Simulation summary

rev-vdW-DF2 predicts that Li (Im-3m) (-1.2% uniaxial strain along [001]) has a density of states within about 0.2 eV of the Fermi level of 0.484 states/eV per atom, a mean Fermi velocity of 8.302 10⁵ m/s, an energy relative to the unstrained cell of -0.043 meV/atom and a uniaxial stress, positive in tension of 0.049 GPa.
GAM predicts that NaScH$_{4}$ (Cmcm, No. 63) has a lowest optical phonon at the zone centre (negative if imaginary) of -68.38 cm⁻¹, a mean electronic relative permittivity of 3.905 and a long-wavelength refractive index (mean over directions) of 1.976.
hybrid DFT (HSE06) gives Ca$_{2}$FeAgO$_{6}$ (R$\bar{3}$, No. 148) a calculated band gap of 0.00 eV.
DFT (PBEsol) predicts that LaVO$_{4}$ (I4$_{1}$/a, No. 88) has a density of 5.329 g/cm³, a mean distance to the nearest neighbour of 1.848 Å, a lattice constant a of 5.167 Å, a lattice constant c of 11.85 Å and a mean distance from the V site to its 4 nearest neighbours of 1.719 Å.
When MgO2 (Pa-3) is measured, the optical gap is 4.41 eV (nanostructure, UV-Vis absorption). hybrid DFT (HSE06) gives cubic MgO$_{2}$ a calculated smallest direct gap of 6.424 eV.
DFT (PBEsol) predicts that MgCd$_{4}$S$_{2}$Se$_{3}$ (R3m, No. 160) (uniaxial ε_[0001] = -4.5%, ε$_{⊥}$ = 0) has an energy relative to the unstrained cell of 14.52 meV/atom and a uniaxial stress, positive in tension of -3.946 GPa.
optB86b-vdW gives Ta$_{5}$Rh (P4/mmm, No. 123) a volume of 17.2 Å³ per atom.
DFT (PBEsol) predicts that BaAuAs (P-6m2) has an elastic constant C13 of 27.99 GPa, an elastic constant C33 of 83.14 GPa, an elastic constant C44 of 26.25 GPa, a Poisson's ratio (Hill average) of 0.271, a longitudinal speed of sound in a polycrystal of 3.472 km/s and a transverse speed of sound in a polycrystal of 1.945 km/s.
DFT (PBEsol) predicts that Sr$_{2}$Ca$_{2}$Mg$_{2}$Sb$_{3}$As (Cm, No. 8) has a hole mass (harmonic mean over directions) of 0.292 m_e, a shear modulus (Hill average) of 22.68 GPa, a Young's modulus (Hill average) of 56.30 GPa, a highest zone-centre vibration of the computed cell of 268.7 cm⁻¹, a Poisson's ratio (Hill average) of 0.241 and a longitudinal speed of sound in a polycrystal of 3.989 km/s.
MACE-MPA-0 (machine-learned potential) predicts that Na$_{2}$Sn$_{2}$O$_{5}$ (C2/m, No. 12) (remark: without LO-TO splitting) has a highest zone-center phonon frequency of 750 cm⁻¹.
DFT-LDA gives ZrSnC$_{2}$ (P3m1, No. 156) a volume of 15.9 Å³ per atom.
PET-OMat-S (machine-learned potential) predicts that CaAlSi (P4/nmm, No. 129) has a formation energy of -0.32 eV per atom.
SCAN+rVV10 gives In$_{2}$PbCl$_{2}$Br$_{2}$ (C2/m, No. 12) a formation energy of -1.03 eV per atom.
PET-OMat-S (machine-learned potential) predicts that HfPd2Ni (I4/mmm) has a volume of 15.2 Å³ per atom.
PET-OMat-S (machine-learned potential) gives MgZnSSe (Pmm2, No. 25) a mean lattice thermal conductivity at 300 K of 13.02 W/(m K) and a mean lattice thermal conductivity at 300 K with a single isotope of each element of 13.69 W/(m K).
DFT-LDA predicts that AlN (P6$_{3}$/mmc, No. 194) has an energy relative to the wurtzite structure of 266.3 meV/atom.
When ZnSiAs2 (I-42d) at ambient pressure is measured, the band gap is 1.74 eV (experimental pseudodirect gap quoted from Landolt-Börnstein). DFT (PBEsol) predicts that chalcopyrite ZnSiAs$_{2}$ (1 GPa) has a calculated band gap of 1.00 eV.
OFR2 predicts that SrCuSn$_{3}$ (I4mm, No. 107) has a volume of 25.2 Å³ per atom.
AM05 gives MnAgZnIn (P4mm, No. 99) (ε_[110] = -0.75%, uniaxial) (remark: doubtful) a spin polarisation near the Fermi level of -21.68 %.
DFT (PBEsol) gives Rb$_{2}$LiIrF$_{6}$ (Fm$\bar{3}$m, No. 225) a volume of 13.9 Å³ per atom.
DFT (PBEsol) gives Ti$_{3}$Mo$_{3}$Sb$_{2}$ (R32, No. 155) (remark: without LO-TO splitting) a highest zone-center phonon frequency of 275 cm⁻¹.
HISS gives PtN$_{2}$ (Pa$\bar{3}$, No. 205) a volume of 9.0 Å³ per atom.
When unstrained ScNbO4 (monoclinic wolframite-type, P2/c) is measured, the band gap is 4.8 eV (powder, UV-vis diffuse reflectance). r²SCANh predicts that ScNbO$_{4}$ (I4$_{1}$/a, No. 88) (in the unit cell of YNbO$_{4}$) has a calculated smallest direct gap of 4.790 eV.
DFT (PBEsol) gives Gd$_{2}$Ir$_{3}$Ga (R$\bar{3}$m, No. 166) a density of states within about 0.4 eV of the Fermi level of 0.643 states/eV per atom, a spin polarisation near the Fermi level of -1.99 %, a highest zone-centre vibration of the computed cell of 276.5 cm⁻¹ and a largest spin moment on one atom of 6.985 μB.